Experiment gives InGaO3 (P63/mmc) a volume of 11.42 Å³/atom (diffraction). At the PET-MAD-S 1.6 (machine-learned potential) level, InGaO3 (R3c) shows an average volume per atom of 11.0 A^3/atom.

At the DFT-PBE level, Pb5S2Se2Te (I4mm) (I4mm order with 20% unlike pairs) shows an average volume per atom of 30.8 A^3/atom.

Experimentally, unstrained Ga0.25Al0.75As (alloy, F-43m) has a band gap of 2.0 eV (300 K, indirect, Schottky barrier photoresponse). At the DFT-HSE06 level, Al3GaAs4 (P-43m) (+3% biaxial strain in the (111) plane) shows a theoretical electronic band gap of 1.42 eV.

According to PBE+D3(BJ), Hf2SnS6 (hafnium tin sulfide) (P-3m1, trigonal) has an average electron effective mass of 0.50 mₑ.

According to SevenNet-0 (machine-learned potential), a two-dimensional (2D) nanosheet of MoTe4Br (+2% uniaxial strain in its plane, at right angles to a shortest lattice vector) has a ΔE vs. the undeformed cell of 0.458 meV per atom and a uniaxial membrane stress (negative in compression) of 0.160 N/m.

According to EAM (force field), the Fe-Pt-Pd-Ni compound Fe3PtPdNi (Pmm2, orthorhombic) has a polycrystalline shear modulus in the Voigt-Reuss-Hill approximation of 46.19 GPa, a Young's modulus E in the Hill approximation of 126.4 GPa, a Poisson's ratio νH in the Hill approximation of 0.368, a longitudinal acoustic velocity (polycrystalline average) of 4.340 km s⁻¹, a transverse acoustic velocity vT in polycrystalline form of 1.985 km s⁻¹ and a Debye temperature (elastic) of 287.3 K.

Experiment gives SrClI (phase not stated) a density of 4.1 g/cm³ (Eu2+-doped). According to DFT-PBEsol, SrClI (F-43m) has an a of 7.474 Å, a crystal density of 3.977 g cm⁻³ and an average nearest-neighbor distance ⟨dNN⟩ of 3.236 Å.

According to SCAN, CaSnO2 (Pmma) (remark: doubtful: it includes the strain energy of another functional's geometry) has a heat of formation of -2.17 eV per atom.

At the DFT-PBEsol level, Zr3Al3C5 (zirconium aluminum carbide) (P6_3/mmc, hexagonal) (at 4.5 GPa) shows an average volume per atom of 11.8 A^3/atom.

When NiSi2 (Fm-3m) is measured, the volume is 13.17 Å³/atom (diffraction). According to DFT (LDA), CaF2-type nickel disilicide has an average volume per atom of 12.8 A^3/atom.

When unstrained WO3 (phase not stated) is measured, the band gap is 2.7 eV (indirect, approximate). According to PBE0@PBE, cubic tungstic oxide (+1% biaxial strain in the (001) plane) has a theoretical electronic band gap of 2.73 eV.

According to DFT (LDA), GaAl2AsSb2 (Imm2, orthorhombic) has a longitudinal acoustic velocity (polycrystalline average) of 4.812 km s⁻¹, a transverse acoustic velocity vT in polycrystalline form of 2.758 km s⁻¹ and a Debye temperature (elastic) of 307.4 K.

According to DFT-r2SCAN, CdZnTe2 (P3m1) has a theoretical electronic band gap of 1.25 eV.

According to SevenNet-0 (machine-learned potential), Bi2TaSbO8 (Cm, monoclinic) has a minimum optical phonon frequency ω_min at the Γ point (imaginary modes negative) of 35.22 cm⁻¹.

According to SevenNet-0 (machine-learned potential), Pb2Si2CGe3 (Pm, monoclinic) has a K0 of 49 GPa.

At the DFT (LDA) level, Ag2BiGaO4 (silver bismuth gallium oxide) (P-3m1, trigonal) (remark: without LO-TO splitting) shows a highest Γ-point phonon frequency of 653 cm⁻¹.

According to HSE06@PBE, Li2ClF (P4/mmm, tetragonal) has a theoretical smallest valence-to-conduction band gap at the same k-point of 7.922 eV.

According to PET-OMAD-S (machine-learned potential), rock-salt titanium mononitride (+3% biaxial strain in the (110) plane) has a ΔE vs. the undeformed cell of 26.58 meV per atom and an average in-plane normal stress (+ tensile, − compressive) of 14.23 GPa.

At the SevenNet-l3i5 (machine-learned potential) level, hafnium titanate (P-42_1m, tetragonal) (+6.75% shear strain between [100] and [001]) shows a ΔE vs. the undeformed cell of 16.11 meV per atom and a τ of 6.551 GPa.

As measured, PtSb2 (Pa-3) has a volume of 22.28 Å³/atom (diffraction). According to SevenNet-l3i5 (machine-learned potential), platinum diantimonide (P-3m1, trigonal) has an average volume per atom of 25.7 A^3/atom.

At the WC level, Ru3Co (Imm2) shows a D(E) averaged from about 0.2 eV below to about 0.2 eV above EF of 1.101 states/eV per atom, a ⟨vF⟩ of 3.768 10⁵ m/s, a spin polarisation near the Fermi level of 5.87 % and a maximum atom-resolved spin moment of 0.407 μB.

According to DFT (LDA), Mn2Fe3PdNi4 (P4mm) (remark: doubtful: it includes the strain energy of another functional's geometry) has a heat of formation of 0.14 eV per atom.

When WN (phase not stated) is measured, the Young's modulus is 390 GPa (single crystal). At the DFT-PBE level, delta-tungsten mononitride (P-6m2, hexagonal) shows a D(E) averaged from about 0.2 eV below to about 0.2 eV above EF of 0.522 states/eV per atom, a ⟨vF⟩ of 6.948 10⁵ m/s, a polycrystalline shear modulus in the Voigt-Reuss-Hill approximation of 164.4 GPa, a Young's modulus E in the Hill approximation of 430.5 GPa and an E − EWZ of -2.34 meV per atom.

At the DFT-PBE level, TaNb2P3 (tantalum niobium phosphide) (P3m1, trigonal) (remark: doubtful: it includes the strain energy of another functional's geometry) shows a heat of formation of -0.19 eV per atom.